MgAu2GeS4 (I-4) by PBEsol+D3(BJ) => formation energy -0.4 eV/atom
tetragonal InSnAg4 (P4/mmm) by r2SCAN+SOC => formation energy 0.0 eV/atom
orthorhombic Na2KCsC4 (Pmm2) by rMS-RPBEl => computed band gap 4.2 eV
monoclinic Li3SbSe3S (Cm) by DFT-PBEsol => formation energy -0.8 eV/atom
Sb2AlNAs2 (P3m1) by DFT-HSE06 => computed band gap 0.0 eV
monoclinic Zn2Cd3Se4Te (Cm), 2 GPa by DFT-HSE06 => computed band gap 1.6 eV
monoclinic Ag2BaSiS2Te2 (C2) by DFT (LDA) => formation energy -0.7 eV/atom
rhombohedral chromium silicon tritelluride (R-3), +0.8% strain applied along the [1-100] axis by rVV10 => computed band gap 0.4 eV; vs experiment: unstrained CrSiTe3 (layered rhombohedral R-3): band gap 0.4 eV (single crystal, 300 K, UV-visible absorption)